{"formula": "TlInN2", "sg": "Cm", "xc": "PET-OMAD-S (machine-learned potential)", "K0 [GPa]": 115}
{"formula": "NaBiF2Br2", "sg": "P4mm", "case": "+2% (001) biaxial strain", "xc": "SevenNet-l3i5 (machine-learned potential)", "ΔE vs. the undeformed cell [meV/atom]": 2.518, "mean in-plane normal stress in the tension-positive convention [GPa]": 1.007}
{"formula": "Al2Ga2PAs3", "sg": "R3m", "xc": "SevenNet-0 (machine-learned potential)", "E_form [eV atom⁻¹]": -0.5}
{"formula": "Sn2Si3C4Ge", "sg": "P3m1", "xc": "rSCAN", "electronic density of states near the Fermi level (within about 0.2 eV) [states/eV per atom]": 0.152}
{"formula": "LaYGa2O6", "sg": "P4/mmm", "case": "P = 6 GPa", "xc": "PBEsol", "V/N [Å³ per atom]": 11}
{"formula": "In2SeS", "sg": "P-6m2", "case": "+3% (0001) biaxial strain", "xc": "vdW-DF-cx", "ΔE vs. the undeformed cell [meV/atom]": 11.55, "mean in-plane normal stress in the tension-positive convention [GPa]": 1.996}
{"formula": "MgZrTa2O8", "sg": "Cm", "xc": "PBE", "electron band mass [m₀]": 1.44}
{"formula": "Sn2Ge5Si", "sg": "R3m", "xc": "r2SCAN", "cell parameter a [Å]": 4.153, "lattice parameter c [Å]": 40.84, "mass density [g/cm^3]": 5.133, "nearest-neighbor distance averaged over all atoms [Å]": 2.503}
{"formula": "Na2CO3", "sg": "C2/m", "xc": "mBJ", "calculated band gap [eV]": 7.4}
{"formula": "PdNi3Ge2Si2", "sg": "Pm", "xc": "PBE", "V/N [Å³ per atom]": 14}
{"formula": "bcc vanadium metal", "xc": "MS2", "V/N [Å³ per atom]": 13, "measured": "volume 13.94 Å³/atom (diffraction)"}
{"formula": "Sn2GeSi2", "sg": "R3m", "xc": "PBEsol", "cell parameter a [Å]": 4.194, "lattice parameter c [Å]": 51.43, "mass density [g/cm^3]": 4.658, "nearest-neighbor distance averaged over all atoms [Å]": 2.531}
{"formula": "K2TiF6", "sg": "P-3m1", "case": "+3% shear strain between [11-20] and [1-100]", "xc": "PBE", "ΔE vs. the undeformed cell [meV/atom]": 0.710, "stress in shear [GPa]": 0.494}
{"formula": "PtNiAl3", "sg": "P3m1", "xc": "LDA", "electronic density of states near the Fermi level (within about 0.2 eV) [states/eV per atom]": 0.214}
{"formula": "ScSbSeTe2", "case": "2D sheet", "xc": "LAK", "remark": "doubtful", "electron affinity (EA) [eV]": 5.1}
{"formula": "CdZn3Se2Te2", "sg": "Pm", "xc": "PBEsol", "calculated band gap [eV]": 0.6}